DFT results

Ru$_7$IrNi$_2$ in P3m1, no. 156 by PET-OMat-S (machine-learned potential) => K$_0$ 275 GPa
TiBiO3 in Pm-3m by SevenNet-0 (machine-learned potential) => K$_0$ 188 GPa
WSi in P213 by r2SCAN => K$_0$ 249 GPa
Ag2Cu4Ni3Sn3 in P3m1 by PET-OMat-S (machine-learned potential) => K$_0$ 116 GPa
ZrAl$_2$N in Cmmm, no. 65 by PBEsol => K$_0$ 148 GPa
Hg$_4$Zn$_4$Se$_7$Te in P3m1, no. 156 by PET-OMat-S (machine-learned potential) => K$_0$ 45 GPa
CrCo$_3$S$_6$ in R-3, no. 148 by MACE-MPA-0 (machine-learned potential) => K$_0$ 76 GPa
Mg$_2$SiS$_4$ in P-3m1, no. 164 by MACE-MPA-0 (machine-learned potential) => K$_0$ 53 GPa
CuH$_4$WNTe$_4$ in I-4, no. 82 by MACE-MPA-0+D3(BJ) (machine-learned potential) => K$_0$ 30 GPa
Y$_4$SiGeSe$_2$ in Cmmm, no. 65 by PET-OMat-S (machine-learned potential) => K$_0$ 70 GPa
CaGaF$_5$ in Immm, no. 71 by MACE-MPA-0 (machine-learned potential) => K$_0$ 73 GPa
TiFe2Ga in Fm-3m by PBEsol (remark: doubtful: the cell is unstable against strain in DFT) => K$_0$ 211 GPa
Li$_2$HgGeS$_3$Se in Cm, no. 8 by PBEsol => K$_0$ 41 GPa
Ti$_2$IrCo in R-3m, no. 166 by MACE-MPA-0 (machine-learned potential) => K$_0$ 186 GPa
Li$_2$NiIn in F-43m, no. 216 by vdW-DF-cx => K$_0$ 62 GPa
Mg$_2$AgGaSeS$_3$ in Cm, no. 8 by r2SCAN => K$_0$ 61 GPa
Y2Cd3Si2 in C2/m by PET-OMat-S (machine-learned potential) => K$_0$ 66 GPa
Mg2NiAg in Fm-3m by PBEsol => K$_0$ 83 GPa
Fr$_2$PdF$_6$ in Fm-3m, no. 225 by HSE06 => K$_0$ 15 GPa
Sc4AlSiNO8 in P21/c by PBEsol => K$_0$ 158 GPa
Sr$_2$TeCl$_2$ in R-3m, no. 166 by rev-vdW-DF2 => K$_0$ 19 GPa
CoPt6Al in P4/mmm by EAM (force field) => K$_0$ 260 GPa
Mg$_6$SnSiNF in F-43m, no. 216 by PBEsol => K$_0$ 67 GPa
ZrS$_2$ in R-3m, no. 166 by rev-vdW-DF2 => K$_0$ 36 GPa [expt.: ZrS2 (P-3m1): bulk modulus = 32.7 GPa (powder, synchrotron XRD without pressure medium)]